First-principles data

KTaO3 (Pm-3m) was studied in GGA-PBEsol, where its theoretical density equals 7.004 g cm⁻³, its average nearest-neighbor distance ⟨dNN⟩ equals 2.161 angstrom, its unit-cell edge length a equals 3.991 angstrom and its average distance from the Ta site to its 6 nearest neighbors equals 1.995 angstrom. Measurements on it find a density of 7.022 g/cm³ (cubic perovskite, calculated from crystal structure) and a = 3.989 Å (perovskite, cubic, 298 K).
Within GGA-PBEsol, hexagonal gallium(III) phosphide is found to have a theoretical density of 4.163 g cm⁻³, an average nearest-neighbor distance ⟨dNN⟩ of 2.351 angstrom, a unit-cell edge length a of 3.832 angstrom, a c-axis length of 6.317 angstrom and an average distance from the P site to its 4 nearest neighbors of 2.354 angstrom. Experiment gives GaP (P63mc) a = 3.839, c = 6.34 Å (nanostructure, powder X-ray diffraction). Experiment gives GaP (zincblende, F-43m) a density of 4.13 g/cm³ (300 K).
Within GGA-PBEsol, tetragonal intermetallic TiRu2Ga (P4/mmm, No. 123) is found to have a theoretical density of 9.721 g cm⁻³, an average nearest-neighbor distance ⟨dNN⟩ of 2.609 angstrom, a unit-cell edge length a of 4.215 angstrom, a c-axis length of 3.075 angstrom and an average distance from the Ga site to its 8 nearest neighbors of 2.609 angstrom.
Within GGA-PBEsol, monoclinic ordered Mg0.5Zn0.5O (Cm, No. 8) is found to have a theoretical density of 4.262 g cm⁻³, an average nearest-neighbor distance ⟨dNN⟩ of 1.968 angstrom, a unit-cell edge length a of 11.71 angstrom, a lattice parameter b of 3.270 angstrom, a c-axis length of 5.612 angstrom and a conventional unit cell angle β of 118.1 deg.
hexagonal ruthenium monosilicide (P6_3/mmc, No. 194) was studied in GGA-PBEsol, where its theoretical density equals 7.699 g cm⁻³, its average nearest-neighbor distance ⟨dNN⟩ equals 2.411 angstrom, its unit-cell edge length a equals 3.296 angstrom, its c-axis length equals 5.921 angstrom and its shortest interatomic distance involving Ru equals 2.411 angstrom. Experimentally, RuSi (cubic) has a density of 8.246 g/cm³.
Within GGA-PBEsol, Sn4SbAs3 (Pm-3m) is found to have a theoretical density of 6.914 g cm⁻³, an average nearest-neighbor distance ⟨dNN⟩ of 2.911 angstrom, a unit-cell edge length a of 5.821 angstrom, an average distance between As and its 6 nearest neighbours of 2.911 angstrom and an average distance between Sb and its 6 nearest neighbours of 2.911 angstrom.
Within GGA-PBEsol, cubic tantalum metal (Im-3m, No. 229) (+0.75% biaxial strain in the (001) plane) is found to have a theoretical density of 16.91 g cm⁻³, an average nearest-neighbor distance ⟨dNN⟩ of 2.848 angstrom, a shortest Ta nearest-neighbour distance of 2.848 angstrom, a longest Ta–X distance (X = first-shell neighbor) of 2.848 angstrom and an εzz (z normal to the (001) plane) of -0.894 %. In experiments on unstrained Ta (Im-3m), the density is 16.6 g/cm³ (bulk).
zinc-blende cadmium telluride (F-43m, No. 216) (+1.5% biaxial strain in the (001) plane) was studied in GGA-PBEsol, where its theoretical density equals 5.771 g cm⁻³, its average nearest-neighbor distance ⟨dNN⟩ equals 2.821 angstrom, its shortest Te nearest-neighbour distance equals 2.821 angstrom, its longest Te–X distance (X = first-shell neighbor) equals 2.821 angstrom and its εzz (z normal to the (001) plane) equals -2.057 %. Measurements on unstrained CdTe (F-43m) find a density of 5.85 g/cm³ (300 K).
Within GGA-PBEsol, trigonal intermetallic AgCuSn2 (P-3m1, No. 164) is found to have a theoretical density of 8.376 g cm⁻³, an average nearest-neighbor distance ⟨dNN⟩ of 2.666 angstrom, a unit-cell edge length a of 4.203 angstrom, a c-axis length of 5.299 angstrom and an average distance from the Ag site to its 8 nearest neighbors of 2.804 angstrom.
Within GGA-PBEsol, La3YS4 (Pm-3m) is found to have a theoretical density of 5.598 g cm⁻³, an average nearest-neighbor distance ⟨dNN⟩ of 2.864 angstrom, a unit-cell edge length a of 5.729 angstrom, an average distance between La and its 6 nearest neighbours of 2.864 angstrom and an average distance between Y and its 6 nearest neighbours of 2.864 angstrom.
Within r2SCAN meta-GGA, Rb2PbCl6 (Fm-3m) is found to have a theoretical density of 3.620 g cm⁻³, an average nearest-neighbor distance ⟨dNN⟩ of 2.782 angstrom, a unit-cell edge length a of 10.27 angstrom and an average distance from the Pb site to its 6 nearest neighbors of 2.539 angstrom. Measurements on it find a = 10.22 Å (K2PtCl6 type (J1_1)).
Within GGA-PBEsol, Sc2NiPd (Fm-3m) is found to have a theoretical density of 6.443 g cm⁻³, an average nearest-neighbor distance ⟨dNN⟩ of 2.774 angstrom, a unit-cell edge length a of 6.406 angstrom, an average distance between Ni and its 8 nearest neighbours of 2.774 angstrom and an average distance between Pd and its 8 nearest neighbours of 2.774 angstrom.
Cu3AlRh2O6 (C2/m) was studied in GGA-PBEsol, where its theoretical density equals 6.540 g cm⁻³, its average nearest-neighbor distance ⟨dNN⟩ equals 1.874 angstrom, its unit-cell edge length a equals 5.191 angstrom, its lattice parameter b equals 8.988 angstrom, its c-axis length equals 5.914 angstrom and its conventional unit cell angle β equals 107.1 deg.
trigonal intermetallic AgPt (P-3m1, No. 164) was studied in GGA-PBEsol, where its theoretical density equals 16.07 g cm⁻³, its average nearest-neighbor distance ⟨dNN⟩ equals 2.768 angstrom, its unit-cell edge length a equals 2.768 angstrom, its c-axis length equals 9.431 angstrom and its average distance from the Pt site to its 12 nearest neighbors equals 2.804 angstrom.
Within GGA-PBEsol, tetragonal ordered HgSe0.5Te0.5 (P-4m2, No. 115) is found to have a theoretical density of 7.942 g cm⁻³, an average nearest-neighbor distance ⟨dNN⟩ of 2.717 angstrom, a unit-cell edge length a of 4.489 angstrom, a c-axis length of 6.305 angstrom and an average distance from the Hg site to its 4 nearest neighbors of 2.744 angstrom.
Within GGA-PBEsol, VZr2N3 (I4/mmm) (remark: not the ground state) is found to have a theoretical density of 6.967 g cm⁻³, an average nearest-neighbor distance ⟨dNN⟩ of 2.149 angstrom, a unit-cell edge length a of 3.141 angstrom, a c-axis length of 13.31 angstrom and an average distance from the V site to its 6 nearest neighbors of 2.210 angstrom.